Calculated properties

RPBE gives Pb5Ge3O11 (P3, #143) an a of 10.673 Å and a c-axis length of 11.228 Å. As measured, it has a = 10.19, c = 10.624 Å (ferroelectric, trigonal P3).
rev-vdW-DF2 predicts that cubic KTaO3 has an a of 4.004 Å. As measured, it has a = 3.989 Å (perovskite, cubic or pseudocubic cell).
optB88-vdW gives CoGa3 (P42/mnm, #136) an a of 6.265 Å and a c-axis length of 6.501 Å. In experiments on CoGa3 (P42/mnm), a = 6.23, c = 6.431 Å.
r2SCANh gives Cs2TlAgBr6 (Fm-3m, #225) an a of 11.133 Å. In experiments on it, a = 11.08 Å.
rVV10 gives ZrIrSn (P-62c, #190) an a of 7.462 Å and a c-axis length of 7.440 Å. In the lab, it shows a = 7.321, c = 7.322 Å (single crystal, single-crystal X-ray diffraction).
BLYP predicts that Cr23C6 (Fm-3m, #225) has an a of 10.665 Å. When Cr23C6 (Fm-3m) is measured, a = 10.638 Å (cubic).
DFT-PBEsol predicts that K2Mg(CO3)2 (R-3m, #166) has an a of 5.151 Å and a c-axis length of 17.221 Å. As measured, it has a = 5.155, c = 17.31 Å (298 K, synchrotron powder XRD).
BEEF-vdW gives Rb2TeI6 (Fm-3m, #225) an a of 12.024 Å.